Computed values

* CdCO3 in R-3c, on the lattice of MgCO3: PBEsol (remark: without LO-TO splitting) highest Γ-point phonon frequency 1571 cm⁻¹
* Ca2VN3 in C2/c, +1.5% biaxial strain in the (001) plane: PET-OMAD-S (machine-learned potential) V/N 14 Å3/atom; vs observed: unstrained Ca2VN3 (C2/c): volume 14.09 Å³/atom (293 K, diffraction)
* Zn7HgS8 in P3m1: MACE-MPA-0 (machine-learned potential) K_0 67 GPa
* MnNiF4 (manganese nickel fluoride) in Cmmm, #65: PBEsol lowest optical phonon frequency at Γ (imaginary shown as negative) 65.86 cm⁻¹
* tetragonal GeO2: rigid-ion Morse (force field) (remark: without LO-TO splitting) highest Γ-point phonon frequency 975 cm⁻¹; vs observed: highest zone-centre phonon 870 cm⁻¹ (rutile, single crystal, B2g, Raman)
* GaIn3O6 in Pm, +3% uniaxial strain along [100]: PET-OMat-S (machine-learned potential) V/N 13 Å3/atom
* Cd3Ge2MgO6 in P4mm, #99: LDA+U (remark: doubtful) N(E) within ~0.4 eV of E_F 0.084 states/eV per atom
* CsAgCl2 (cesium silver chloride) in P-3m1, #164: PBEsol V/N 28 Å3/atom; vs observed: CsAgCl2 (Cmcm): volume 29.84 Å³/atom (diffraction)
* HfZrTi2O8 (hafnium zirconium titanium oxide) in C2/m, #12: r²SCAN a 11.62 Å, b-axis lattice constant 3.431 Å, lattice parameter c 6.329 Å, theoretical density 6.637 g/cm^3, avg. NN distance r_NN 2.009 Å, angle β between the conventional lattice vectors a and c 101.8 °
* tausonite (TiSrO3), ε_[111] = +1.5%, uniaxial: HSE06 calculated E_g^dir 3.699 eV; vs observed: unstrained TiSrO3 (cubic perovskite, Pm-3m): smallest direct gap 3.75 eV
* LaTaO4 (lanthanum tantalum oxide) in P2/c, #13, ε_[001] = -0.5%, uniaxial: PBE0 calculated band-gap energy 6.3 eV
* La2TeI2, free-standing 2D crystal: LDA N(E) within ~0.2 eV of E_F 0.480 states/eV per atom
* Si3Ge2Sn in Imm2, #44: PBEsol (remark: doubtful: the gap is so narrow that the bands may be crossed or inverted) calculated E_g^dir 0.122 eV
* natrite (Na2CO3): r²SCAN V/N 11 Å3/atom; vs observed: volume 11.52 Å³/atom (diffraction)
* MnFe2Al intermetallic in I4/mmm, #139: HSE06 magnetic moment per atom 0.0 μB per atom; vs observed: MnFe2Al (Fm-3m): saturation moment per atom 0.33 μB (spontaneous magnetisation)
* CeZn5 intermetallic in P6/mmm, #191, ε_biax = +2.4% in the (11-20) plane, all other strains zero: PBEsol maximum site-projected spin moment 0.562 μ_B, strain energy 10.32 meV per atom, average in-plane normal stress (+ tensile, − compressive) 4.325 GPa
* ordered MoSe0.5Te1.5 in P3m1, #156, ε_[0001] = +2%, uniaxial: rVV10 calculated band-gap energy 0.6 eV
* InGaAlN3 (indium gallium aluminum nitride) in Cmc21, #36, ε_biax = +1.5% in the (010) plane, all other strains zero: PBEsol calculated E_g^dir 1.268 eV
* PtLiSi (platinum lithium silicide) in F-43m, #216: MACE-MPA-0 (machine-learned potential) lowest optical phonon frequency at Γ (imaginary shown as negative) 239.2 cm⁻¹
* LiAgH2O2 in Pm: PBE V/N 11 Å3/atom
* ScAlIn2N4 (scandium aluminum indium nitride) in P2/m, #10, ε_biax = +2% in the (001) plane, all other strains zero: GLLB-SC calculated E_g^dir 1.870 eV
* Y2ScAlN4 (yttrium scandium aluminum nitride) in R3m, #160, ordered, space group R3m, 10% unlike pairs: PBEsol V/N 12 Å3/atom
* Rb2Pd3Te4 (rubidium palladium telluride) in Fddd, #70, ε_[100] = +3%, uniaxial: PBEsol calculated band-gap energy 0.5 eV
* AgFeF4 in Cmmm, -1% uniaxial strain along [100]: PBE+U maximum site-projected spin moment 4.277 μ_B, strain energy 0.417 meV per atom, uniaxial tensile stress (negative in compression) -0.922 GPa
* HfZr2TiO8 in Cmmm, -2% biaxial strain in the (001) plane: PBE (remark: without LO-TO splitting) highest Γ-point phonon frequency 801 cm⁻¹
* AlAgCu2 intermetallic in P2/m, #10: PBE calculated band-gap energy 0.0 eV
* TaWMo2 intermetallic in P2/m, #10, (001)-plane biaxial strain: +1%: RPBE N(E) within ~0.2 eV of E_F 0.426 states/eV per atom, mean carrier speed at the Fermi energy 7.146 10⁵ m/s, strain energy 4.286 meV per atom, average in-plane normal stress (+ tensile, − compressive) 3.897 GPa
* FeCoPdIr in Pmmm: SevenNet-0 (machine-learned potential) V/N 13 Å3/atom
* MgH4ZnO4 in P2/m, #10, (100)-plane biaxial strain: +1.2%: PBE+D3(BJ) a 4.543 Å, b-axis lattice constant 3.221 Å, lattice parameter c 5.574 Å, theoretical density 3.210 g/cm^3, avg. NN distance r_NN 1.203 Å, d_min(H–first shell) 0.973 Å
* Pt3TeSSe4 in Cm, #8, under 2 GPa: r²SCAN N(E) within ~0.2 eV of E_F 0.171 states/eV per atom
* CoPtCu in P3m1, -1.6% biaxial strain in the (0001) plane: LAK N(E) within ~0.2 eV of E_F 0.684 states/eV per atom, mean carrier speed at the Fermi energy 4.668 10⁵ m/s, spin polarization near the Fermi level -57.16 %, maximum site-projected spin moment 2.126 μ_B
* NbMnPb in P-62m: PBEsol theoretical density 10.73 g/cm^3, avg. NN distance r_NN 2.713 Å, a 6.996 Å, lattice parameter c 3.886 Å, average distance from the Pb site to its 9 nearest neighbors 2.772 Å